rev-vdW-DF2 run on Pb3 S2 Se3 Sn2 in R3m, #160 finished: E_form = -0.6 eV/atom
hybrid DFT (HSE06) run on Ga3 Hf2 Ir3 Mg3 Ti1 in Imm2, #44, +3.6% isotropic strain within the (001) plane finished: calculated Eg = 1.4 eV
DFT (r2SCAN) run on Pt3 Si2 Sr1 in P6/mmm, #191 (remark: doubtful) finished: DOS near EF (about ±0.2 eV) = 0.493 states/eV per atom
DFT (r2SCAN) run on scheelite CaWO₄ (remark: without LO-TO splitting) finished: maximum zone-center phonon frequency (no LO-TO splitting) = 926 1/cm [experiment: highest zone-centre phonon 910 cm⁻¹ (spontaneous Raman)]
DFT-PBEsol run on Al1 In1 Y2 in Amm2, #38, keeping the Y₂InSn lattice (remark: doubtful) finished: average Fermi velocity = 2.725 10⁵ m/s
SG4 run on Al1 In1 P1 Sb1 in P-4m2, #115 finished: G_VRH = 27.54 GPa, Young's modulus E in the Hill approximation = 71.75 GPa, C11 = 102.2 GPa, C12 = 34.05 GPa, C13 = 47.44 GPa, C33 = 83.89 GPa
hybrid DFT (HSE06) run on In2 La1 Pd4 in I4/mmm, #139 (remark: doubtful: it includes the strain energy of another functional's geometry) finished: E_form = -0.9 eV/atom
hybrid DFT (HSE06) run on CsKCd2As2 in P4mm finished: calculated min. direct gap = 0.868 eV
PBEsol+DMFT run on Co2 Ge1 Ni2 Si1 in P4mm, #99 finished: maximum long-time d-shell magnetic moment in the paramagnetic phase = 0.414 μB, maximum equal-time d-shell moment = 1.412 μB, ratio of the quasiparticle effective mass to the band mass = 1.575
MN15-L run on SrAg2S2 in I4/mmm finished: electron effective mass m* = 0.23 m_e
hybrid DFT (HSE06) run on B2 P1 Sb1 in P-4m2, #115 finished: calculated min. direct gap = 1.274 eV
hybrid DFT (HSE06) run on Ca2 O7 Ta2 in Fd-3m, #227, uniaxial [111] strain of -4.5%, laterally clamped finished: calculated min. direct gap = 3.719 eV, E_strained − E_unstrained = 28.66 meV atom⁻¹, longitudinal stress in uniaxial tension (+) or compression (−) = -15.92 GPa
PET-OMat-S (machine-learned potential) run on Ba1 P2 Ti1 in R-3m, #166 finished: G_VRH = 38.85 GPa, Young's modulus E in the Hill approximation = 98.24 GPa, C11 = 110.1 GPa, C12 = 36.86 GPa, C13 = 51.44 GPa, C33 = 132.3 GPa
DFT (LDA) run on paramelaconite (Cu₄O₃) finished: DOS near EF (about ±0.4 eV) = 0.484 states/eV per atom, electron spin polarization in an energy window around EF = 1.93 %, highest spin moment of any atom = 0.160 μB [experiment: ordered moment 0.46 μB (for Cu, on Cu²⁺, the only magnetic site, by neutron diffraction, on a natural single crystal)]
hybrid DFT (HSE06) run on Ag1 Lu2 Pd1 in P4/mmm, #123, keeping the Sc₂PdAg lattice finished: DOS near EF (about ±0.2 eV) = 0.505 states/eV per atom, average Fermi velocity = 7.092 10⁵ m/s
LDA (VWN) run on SnZrS3Se in Cm finished: DOS near EF (about ±0.2 eV) = 0.181 states/eV per atom
DFT-PBEsol run on Mo3 Nb4 Pt1 in Pmmm, #47 (remark: without LO-TO splitting) finished: maximum zone-center phonon frequency (no LO-TO splitting) = 257 1/cm
DFT-PBEsol run on Ge2 La2 Sc1 Zr1 in Immm, #71 finished: Debye temperature derived from elastic moduli = 205.8 K
HLE17 run on Ag1 F2 H1 in P6₃/mmc, #194, under +4.5% shear between [1-100] and [0001] finished: calculated min. direct gap = 3.942 eV
WC run on As2 Os3 in P-3m1, #164, under +4.5% shear between [0001] and [11-20] finished: DOS near EF (about ±0.2 eV) = 0.691 states/eV per atom
DFT (r2SCAN) run on Au1 O2 Rb1 in C2/m, #12, keeping the KAuO₂ lattice finished: optical absorption threshold at 10 per micron = 3.341 eV, R(589 nm) = 15.86 %, n at 589 nm = 2.322, k at 589 nm = 0.051, n at 193 nm = 2.028, k at 193 nm = 0.921
DFT (r2SCAN) run on B2AsSb in P-4m2, +1.5% shear strain between [100] and [001] (remark: without LO-TO splitting) finished: maximum zone-center phonon frequency (no LO-TO splitting) = 681 1/cm
hybrid DFT (HSE06) run on BaRuAs in P4/nmm finished: calculated Eg = 0.0 eV
PET-OMAD-S (machine-learned potential) run on B2 TlY finished: C11 = 55.06 GPa, C12 = 58.41 GPa, C44 = 38.15 GPa